First-principles data

When B6N5P [Cm] (-2.4% (001) biaxial strain) is calculated with HSE06@PBE, the calculated smallest direct gap is 2.901 eV. When MgZn4S4Se [R3m] (+2.4% biaxial strain in the (0001) plane) is calculated with mBJ, the calculated smallest direct gap is 3.160 eV. When TiGe [F-43m] (cell parameters taken from SnGe) is calculated with HSEsol, the calculated smallest direct gap is 0.903 eV. In the lab, ZrO2 (P21/c) shows a smallest direct gap of 5.3 eV (monoclinic, electron energy loss spectroscopy). When monoclinic ZrO2 [P21/c] is calculated with HSEsol, the calculated smallest direct gap is 5.216 eV. When GaTe0.5Se0.5 (alloy, monoclinic, C2/m) is measured, the band gap is 1.8 eV (nanostructure, photoluminescence). When Ga2TeSe [P-6m2] is calculated with PBE+D3(BJ), the calculated smallest direct gap is 0.192 eV. We ran HSEsol on Ba3Ti2SnO9 [Cmmm] and found that its calculated smallest direct gap is 3.759 eV. When YSc2N3 [P4/mmm] (+1.5% biaxial strain in the (100) plane) is calculated with HSE, the calculated smallest direct gap is 0.838 eV. When 1T-Sc2CCl2 [P-3m1] is calculated with rVV10, the calculated smallest direct gap is 1.127 eV. We ran r²SCAN on Mg2TiSiO6 [R3] (under uniaxial strain of +2% in the [0001] direction) and found that its calculated smallest direct gap is 3.827 eV. We ran LDA on Ge8S2Se5Te [Pm] and found that its calculated smallest direct gap is 0.595 eV. When Li2TaNbO6 [R-3] is calculated with PBE0@PBE, the calculated smallest direct gap is 5.591 eV. We ran LDA (VWN) on Al4SbAs3 [P-43m] and found that its calculated smallest direct gap is 0.641 eV. In the lab, CuGaSSe (I-42d) shows a band gap of 2.08 eV (experimental value quoted from Samanta). We ran HSE on CuGaSSe [I2_12_12_1] and found that its calculated smallest direct gap is 1.486 eV. When a two-dimensional (2D) nanosheet of PbO (uniaxial strain of +2% parallel to the shortest primitive vector) is calculated with HSE, the calculated smallest direct gap is 3.535 eV. When a two-dimensional (2D) nanosheet of Bi2P2SeTe2S3 is calculated with PBE0@PBE, the calculated smallest direct gap is 2.207 eV. When Mg2Zn2SeTe3 [Pmm2] ([001]–[010] shear strain: +3.6%) is calculated with PBE0@PBE, the calculated smallest direct gap is 2.739 eV. Experiment gives GaAlO3 (alloy, R-3c) a band gap of 6.45 eV (film, XPS energy-loss onset). We ran GGA-PBEsol on monoclinic GaAlO3 [C2/m] and found that its calculated smallest direct gap is 3.515 eV. When rock-salt CsF [Fm-3m] (at 3 GPa) is calculated with WC, the calculated smallest direct gap is 5.583 eV. We ran HSE06@PBE on a two-dimensional (2D) nanosheet of Ga2SeS (isotropic in-plane strain of +1%) and found that its calculated smallest direct gap is 3.327 eV. When GeSi5N8 [I-4] (+0.8% biaxial strain in the (001) plane) is calculated with HSE06@PBE, the calculated smallest direct gap is 5.334 eV. As measured, Rb2SnCl6 (Fm-3m) has an optical gap of 4.42 eV (powder, diffuse reflectance). When vacancy-ordered double perovskite Rb2SnCl6 is calculated with HSE06@PBE, the calculated smallest direct gap is 3.797 eV. We ran GGA-PBEsol on ScAlO3 [R32] and found that its calculated smallest direct gap is 4.427 eV. We ran HSE06@PBE on CdHg2Te3 [C2] (under uniaxial strain of -0.75% in the [100] direction) and found that its calculated smallest direct gap is 1.080 eV. We ran HSE06@PBE on Cs2Cd2Cl3Br3 [P-6m2] (+3% (10-10) biaxial strain) and found that its calculated smallest direct gap is 4.128 eV. We ran HSE06@PBE on Sn2GeSiO8 [P2/m] (+3% (001) biaxial strain) and found that its calculated smallest direct gap is 2.919 eV. When Pb2SnTiO6 [R3m] (-1% (0001) biaxial strain) is calculated with HSE, the calculated smallest direct gap is 4.166 eV. When Hf4S7Se [P3m1] (-0.75% (0001) biaxial strain) is calculated with HSE06@PBE, the calculated smallest direct gap is 1.740 eV. We ran PBE0 on Li6PBi [P-6m2] (+1.5% (0001) biaxial strain, out-of-plane dimension fixed) and found that its calculated smallest direct gap is 2.245 eV. We ran LDA on AlGe2TaO6 [Fm-3m] and found that its calculated smallest direct gap is 1.995 eV. We ran HSE06@PBE on ZnCl2 [R-3m] and found that its calculated smallest direct gap is 5.785 eV. As measured, GaP0.5As0.5 (alloy, F-43m) has a smallest direct gap of 2.04 eV (polycrystal, 1e+17 carriers per cm³, 300 K, electroreflectance). When Ga2PAs [P3m1] (+4.5% (0001) biaxial strain) is calculated with HSE06@PBE, the calculated smallest direct gap is 0.907 eV. When ZnSiS3 [R3c] is calculated with GGA-PBE, the calculated smallest direct gap is 0.433 eV.